First-principles data

- NbPdP<sub>8</sub> (space group P-1, triclinic): r2SCAN formation energy per atom -0.28 eV per atom
- LiBiF4 (space group I41/a): HSE06 cell volume per atom 13.1 Å3/atom; vs measured: volume = 13.25 Å³/atom (diffraction)
- CaPd<sub>5</sub>As<sub>3</sub> (space group Cmcm, orthorhombic), NM calculation: r2SCAN+rVV10 cell volume per atom 17.9 Å3/atom
- Al<sub>3</sub>PSe<sub>3</sub> (space group Pc, monoclinic): a fit to the RPA's screening (on r2SCAN's bands) inverse range of the dielectric screening 1.19 Å⁻¹
- Sr<sub>2</sub>BN<sub>2</sub>Br (space group R-3m, rhombohedral): r2SCAN volumetric mass density 3.74 g/cm3, energy relative to competing phases -49 meV per atom, cohesive energy 5.06 eV per atom; vs measured: Sr2BN2Br (trigonal): density = 3.77 g/cm³ (X-ray density)
- PdIrF<sub>6</sub> (space group R-3, rhombohedral): r2SCAN largest site-resolved magnetic moment 1.35 Bohr magnetons, magnetic polarization J 0.00 T
- Ac2TiSeS4 (space group Pmc21): r2SCAN+rVV10 formation energy per atom -2.12 eV per atom
- SO<sub>3</sub>I<sub>3</sub>Cl (space group P2<sub>1</sub>, monoclinic): HSE06+D3 formation energy per atom -0.56 eV per atom
- Ba<sub>2</sub>MnF<sub>6</sub> (space group Fm-3m, cubic): PBE cell volume per atom 16.1 Å3/atom
- HfIrPt<sub>2</sub> (space group Cmcm, orthorhombic): r2SCAN cell volume per atom 15.8 Å3/atom
- Ga<sub>3</sub>MoO<sub>6</sub> (space group P2<sub>1</sub>/m, monoclinic): r2SCAN+U largest site-resolved magnetic moment 1.69 Bohr magnetons, magnetic polarization J 0.00 T, min(E<sub>non</sub>-FM) − E<sub>FM</sub> -101 meV per magnetic atom
- α-As2Te3 (space group C2/m): r2SCAN+rVV10 formation energy per atom -0.01 eV per atom; vs measured: formation enthalpy = -37.7 kJ/mol (monoclinic, 298.15 K)
- BaTiO<sub>3</sub> (space group P6<sub>3</sub>/mmc, hexagonal): r2SCAN formation energy per atom -3.38 eV per atom; vs measured: BaTiO3 (tetragonal, P4mm): formation enthalpy = -1641 kJ/mol, or -3.402 eV/atom
- Y<sub>2</sub>CrH<sub>6</sub> (space group Fm-3m, cubic): PBE volumetric mass density 4.58 g/cm3, cohesive energy 3.40 eV per atom
- Lu<sub>4</sub>Ni<sub>2</sub>B<sub>3</sub>C<sub>4</sub> (space group I4/mmm, tetragonal): r2SCAN computed band gap 0.00 eV
- Ba<sub>3</sub>P<sub>14</sub> (space group R32, rhombohedral): HSE06 computed E<sub>g</sub>^dir 1.71 eV
- K<sub>2</sub>PtS<sub>2</sub> (space group Immm, orthorhombic): G₀W₀@r2SCAN minimum over k of E<sub>c</sub>(k) − E<sub>v</sub>(k) in r2SCAN-based G0W0 3.40 eV, ΔE<sub>g</sub> (direct minus fundamental, G0W0 from r²SCAN) 0.63 eV
- tetragonal KMnF<sub>3</sub> (space group I4/mcm, tetragonal), element: K: r2SCAN+U E<sub>hull</sub> after complete K extraction -113 meV per atom
- V<sub>8</sub>O<sub>7</sub>F<sub>2</sub> (space group R-3m, rhombohedral): r2SCAN+U+rVV10 volumetric mass density 5.04 g/cm3
- SrMnCuGe<sub>2</sub> (space group P4<sub>2</sub>/mmc, tetragonal): r2SCAN net spin moment 0.00 μ_B/atom
- YFe<sub>4</sub>Co<sub>8</sub> (space group I4/mmm, tetragonal): r2SCAN formation energy per atom -0.10 eV per atom
- La2EuS2F4 (space group I4/mmm): r2SCAN+U, with Eu²⁺ and U = 5 eV bottom of the unoccupied 4f states (r2SCAN+U) 12.3 eV, top of the occupied 4f states (r2SCAN+U) 1.7 eV
- K<sub>2</sub>PtI<sub>2</sub>F<sub>2</sub> (space group Immm, orthorhombic): r2SCAN formation energy per atom -1.65 eV per atom
- CaNiSi (space group P4/nmm, tetragonal): r2SCAN cell volume per atom 18.4 Å3/atom
- HfTiC (space group F-43m, cubic): rev-vdW-DF2 computed band gap 0.00 eV
- K<sub>2</sub>HgSnAs<sub>2</sub> (space group Ibam, orthorhombic): HSEsol volumetric mass density 5.01 g/cm3
- Li<sub>7</sub>AsF<sub>4</sub> (space group I4/mmm, tetragonal): HSE06 computed band gap 2.48 eV
- Cs<sub>5</sub>CoCl<sub>4</sub>F<sub>4</sub> (space group P4/mmm, tetragonal): r2SCAN cell volume per atom 26.7 Å3/atom
- calcite-type VBO3 (space group R-3c), transition: Curie: r2SCAN+U fit to orders, Monte Carlo Curie temperature from energy mapping 57 K; vs measured: Curie temperature = 32 K (roughly)
- Sc<sub>2</sub>Ir<sub>3</sub>Si<sub>5</sub> (space group C2/c, monoclinic): the learned potential PET-MAD ΔE<sub>MLIP</sub> (lowest alternative structure found minus the crystal, each at its MLIP-relaxed geometry) 83 meV per atom
- NaCaReC<sub>2</sub> (space group Pnma, orthorhombic): r2SCAN cell volume per atom 18.4 Å3/atom
- Pb3GeO5 (space group P21): PBE formation energy per atom -1.31 eV per atom